Crystal; Space group; Case; Theory; Result; observed
tetragonal OSn3; P4/mmm; -; r2SCAN; "reflectance at 589 nm 66.01 %; refractive index at 589 nm 2.442; extinction coefficient at 589 nm 4.111; refractive index at 193 nm 0.759; extinction coefficient at 193 nm 1.739"; -
cubic Al2CoNi; Fm-3m; -; SCAN; "density of states within about 0.2 eV of the Fermi level 0.216 states/eV per atom; spin polarisation near the Fermi level 36.94 %; largest spin moment on one atom 1.166 μB"; -
monoclinic FeO5TeV2; Cm; -; rVV10; "density of states within about 0.2 eV of the Fermi level 0.622 states/eV per atom; spin polarisation near the Fermi level 13.72 %; largest spin moment on one atom 1.746 μB"; -
monoclinic Bi2KNbSe6; C2/m; -; PBEsol; formation energy -0.5 eV/atom; -
tetragonal Au2InSb; P4/mmm; -0.5% uniaxial strain parallel to [100]; HSE06; calculated band gap 0.0 eV; -
orthorhombic CdCsF5Rb2; Immm; -0.75% (100) biaxial strain; HSE06; "calculated smallest direct gap 6.443 eV; energy relative to the unstrained cell 0.735 meV/atom; mean in-plane stress, positive in tension -0.538 GPa"; -
tetragonal Al4As4InSb; I-4m2; -; r2SCAN; volume 25 Å³/atom; -
tetragonal MoNb3W4; P4/mmm; -1% uniaxial strain parallel to [110]; PET-OMat-S (machine-learned potential); volume 17 Å³/atom; -
C4H10F4GeS2; P21/c; -; LDA; volume 9 Å³/atom; volume 10.28 Å³/atom (120 K, diffraction)
rhombohedral AlF6Ir; R-3; -; mBEEF; formation energy -2.5 eV/atom; -
rhombohedral BN4SbSi; R3; -; HSE03; calculated smallest direct gap 4.015 eV; -
orthorhombic Ag2CuSbSe4; Pmm2; -; r2SCAN; density of states within about 0.4 eV of the Fermi level 0.543 states/eV per atom; -